Simulation summary

Within PBE+D3(BJ), GaVTe4 (No. 187) (remark: doubtful: the cell's symmetry or starting geometry may have kept it from a lower structure) is found to have a formation energy of -0.08 eV/atom.

Within MACE-MPA-0 (machine-learned potential), Sb2Ga2P3As (No. 6) is found to have a formation energy of -0.07 eV/atom.

Cd3CS (No. 47) was studied in RPBE, where its formation energy equals 0.44 eV/atom.

Ruddlesden–Popper Ba3Sn2O7 was studied in MACE-MPA-0 (machine-learned potential), where its formation energy equals -2.41 eV/atom.

Within r2SCAN, GeSi2O6 (No. 21) (remark: doubtful: it includes the strain energy of another functional's geometry) is found to have a formation energy of -2.58 eV/atom.

Within rVV10, CdZnS2 (P-6m2) is found to have a formation energy of -0.52 eV/atom.

W2Se3Te (P3m1) was studied in LDA (remark: doubtful: it includes the strain energy of another functional's geometry), where its formation energy equals -0.46 eV/atom.

Sn2Si5C2Ge5 (R3m) was studied in PET-MAD-S 1.6 (machine-learned potential), where its formation energy equals 0.34 eV/atom.

Within r2SCAN, HfTi2VO8 (No. 115) is found to have a formation energy of -3.28 eV/atom.

Within PBE, Li3CuF6 (Pna21) is found to have a formation energy of -2.35 eV/atom.

Within PBE+U, BeEu3Pd8 (No. 194) is found to have a formation energy of -0.54 eV/atom.

In2Ga2Se3Te (P3m1) was studied in LDA (remark: doubtful: it includes the strain energy of another functional's geometry), where its formation energy equals -0.43 eV/atom.

Bi5Sb3 (No. 160) was studied in MACE-MPA-0 (machine-learned potential), where its formation energy equals -0.01 eV/atom.

Within PBEsol, HfSn3Se8 (No. 47) is found to have a formation energy of -0.38 eV/atom.

Within SevenNet-0 (machine-learned potential), MgSnP2 (No. 160) is found to have a formation energy of -0.27 eV/atom.

Within MACE-MPA-0 (machine-learned potential), Cu4Zn4AsP3 (No. 215) is found to have a formation energy of -0.06 eV/atom.

Within r2SCAN, Cr6C5 (No. 12) is found to have a formation energy of 0.11 eV/atom.

Within PET-OMAD-S (machine-learned potential), In3PAs2 (No. 119) is found to have a formation energy of -0.20 eV/atom.

Pd4GeSi3 (No. 146) was studied in PET-OMat-S (machine-learned potential), where its formation energy equals -0.37 eV/atom.

YAgOS (No. 160) was studied in SevenNet-0 (machine-learned potential), where its formation energy equals -1.72 eV/atom.

Within r2SCAN, IrPdNi2Si2Ge2 (No. 6) is found to have a formation energy of -0.43 eV/atom.

Within PET-OMAD-S (machine-learned potential), tantalum phosphide (No. 187) is found to have a formation energy of -1.02 eV/atom.

Within MACE-MPA-0 (machine-learned potential), Ba2CaSn3O9 (No. 65) is found to have a formation energy of -2.29 eV/atom.

Experimentally, SiO2 (P3121) has a formation enthalpy of -910.9 kJ/mol (298 K, Kubaschewski thermochemical tables). beta-quartz silica was studied in PBE+D3(BJ) (remark: doubtful: it includes the strain energy of another functional's geometry), where its formation energy equals -2.78 eV/atom.